Simulation summary

| crystal | space group | case | functional | average volume per atom [Å³/atom] | experimental value |
|---|---|---|---|---|---|
| Mg11PtW12O48 | C2 | - | r²SCANh | 11 | - |
| Ti2MoB4C | R3m | - | r2SCAN | 9 | - |
| Tl23Cu8MoBr48 | P-1 | - | r²SCAN+U+rVV10 | 29 | - |
| La3Y5O12 | Pm | - | HSE06 | 15 | - |
| Ir2BeAl | P4/mmm | treated as non-magnetic | r2SCAN | 12 | - |
| Ti17Si7 | I422 | - | r2SCAN | 16 | - |
| rutile-type ZrO2 | P4_2/mnm | - | r2SCAN | 13 | ZrO2 (P21/c): volume 11.70 Å³/atom (diffraction) |
| MgZnAl2GeTe3 | Pmc2_1 | - | HSE06 | 29 | - |